DFT-PBE run on Ba₂CdB₆O₁₂ (space group R-3) finished: theoretical smallest direct gap = 5.051 eV
HSE03 run on MoSeS (space group P-6m2) finished: theoretical smallest direct gap = 1.720 eV
PBE0 run on KLuS₂ (potassium lutetium sulfide) (space group R-3m) finished: theoretical smallest direct gap = 5.057 eV
PBE0@PBE run on MgZn2O3 (space group Imm2) finished: theoretical smallest direct gap = 3.982 eV [experimental value: MgZn2O3 (alloy, P63mc): band gap 3.99 eV (film, optical transmission)]
PBE+SOC run on rock-salt CdS (space group Fm-3m) finished: theoretical smallest direct gap = 1.863 eV [experimental value: CdS (P63mc): band gap 2.4 eV (295 K)]
r²SCANh run on HfGe2SiO8 (space group Pm), -0.8% biaxial strain in the (001) plane finished: theoretical smallest direct gap = 3.464 eV
PBE0 run on cubic SrTiO3 (space group Pm-3m), -3% biaxial strain in the (111) plane finished: theoretical smallest direct gap = 4.217 eV [experimental value: unstrained SrTiO3 (perovskite, Pm-3m): smallest direct gap 3.75 eV (ellipsometry)]
HSE06@PBE run on GaAlAs₂ (space group P3m1) finished: theoretical smallest direct gap = 1.639 eV